Computed values

rhombohedral ZnBe4S5 (R3m, no. 160)
functional: r2SCAN meta-GGA
enthalpy of formation: -1.16 eV per atom

monoclinic ordered Fe2Pt2Al0.5Ga0.5 (P2/m, no. 10)
functional: DFT (PBEsol)
crystal density: 13.64 g/cm³
⟨d_NN⟩: 2.573 Å
cell parameter a: 5.797 Å
unit-cell parameter b: 3.734 Å
unit cell dimension c: 6.193 Å
lattice angle β of the conventional cell: 92.34 degrees

RbNaLiP (R3m), on the lattice of RbNaLiAs
functional: HSE12s
calculated E_g (direct): 0.642 eV

MgCdGe2P3As (P1), +1.5% uniaxial strain along [010]
functional: DFT (PBEsol)
energy relative to the unstrained structure: 1.014 meV per atom
σ (uniaxial, tension positive): 0.972 GPa

orthorhombic Ga4N2PAs (Pmm2, no. 25)
functional: PET-MAD-S 1.6 (machine-learned potential)
volume per atom: 16.0 Å³/atom

trigonal Al2InAsP2 (P3m1, no. 156)
functional: HSE06 hybrid DFT
calculated energy band gap: 2.04 eV

tetragonal AgNaPo (P4/nmm, no. 129)
functional: r2SCAN meta-GGA
crystal density: 6.856 g/cm³
⟨d_NN⟩: 3.103 Å
cell parameter a: 4.649 Å
unit cell dimension c: 7.618 Å
mean distance between the sodium site and the 9 closest atoms: 3.334 Å

anatase (titanium dioxide), +0.8% biaxial strain in the (001) plane
functional: DFT (PBEsol)
calculated energy band gap: 2.00 eV
experiment: unstrained TiO2 (anatase, I41/amd): band gap 3.14 eV (powder, single-beam photoacoustic spectroscopy)

cubic Pd2LiSi (Fm-3m, no. 225)
functional: r2SCAN meta-GGA
volume per atom: 12.9 Å³/atom

monoclinic ordered Cd0.5Zn0.5SiSbP (C2, no. 5)
functional: r2SCAN meta-GGA
harmonic mean of the directional hole effective masses: 0.196 m0
formation energy referenced to the I-4 phases of CdZnSi2P4 and CdZnSi2Sb4: 68.19 meV per atom

MgIn2SnAs4 (I-42m)
functional: HSE06 hybrid DFT
cell parameter a: 6.101 Å
unit cell dimension c: 12.07 Å
crystal density: 4.971 g/cm³
⟨d_NN⟩: 2.625 Å
smallest first-neighbour distance of magnesium: 2.620 Å
maximum first-shell bond length around magnesium: 2.620 Å

W3Mo (Cmmm)
functional: HISS
near-Fermi-level density of states (DOS, window half-width ≈ 0.2 eV): 0.297 states/eV per atom
mean carrier speed at the Fermi energy: 8.718 10⁵ m/s